Calculated properties

Crystal	Symmetry	Case	Functional	Remark	Result	measured
Hf1 O8 Zr3	P-4m2, #115	+2.25% biaxial strain in the (100) plane, other dimensions held	DFT (PBE)	-	average nearest-neighbour interatomic distance 2.075 Å; shortest O–X distance (X in the first shell) 2.061 Å; maximum first-shell O–neighbour separation r_max 2.093 Å	-
tetragonal hafnium dioxide	-	+2% biaxial strain in the (001) plane	GW (G0W0@PBE)	-	calculated min. direct gap 5.866 eV	unstrained HfO2 (monoclinic, P21/c): smallest direct gap = 5.61 eV (powder, 300 K, diffuse reflectance)
perovskite potassium nickel trifluoride	-	+2.4% uniaxial strain along [110], other dimensions held	PBE+U	-	magnetic moment 0.00 μB per atom	-
Al3 Ga1 O6	R3, #146	-	DFT (PBE)	-	calculated band gap Eg 4.53 eV	Al3 Ga1 O6 (alloy, R-3c): band gap = 7.88 eV (film, XPS energy-loss onset)
Ge1 O8 Si2 Zr1	I-4, #82	-0.75% biaxial strain in the (001) plane	DFT (PBEsol)	-	cell parameter a 4.547 Å; length of lattice vector c 10.86 Å; ρ_calc 5.149 g/cm^3; average nearest-neighbour interatomic distance 1.716 Å; shortest Ge–X distance (X in the first shell) 1.903 Å; maximum first-shell Ge–neighbour separation r_max 1.903 Å	-
N2 O1 Si1 Ti1	Cc, #9	-	DFT (PBEsol)	doubtful	direction-averaged hole mass mh (harmonic mean) 2.200 mₑ	-
TaVN	P4/nmm	-	DFT (PBEsol)	-	lowest zone-center optical phonon frequency (negative if imaginary) 109.5 cm^-1	-
Co2 Ge1 Si1	P2₁, #4	-1.2% uniaxial strain along [001]	DFT (r2SCAN)	-	lowest zone-center optical phonon frequency (negative if imaginary) 123.1 cm^-1	-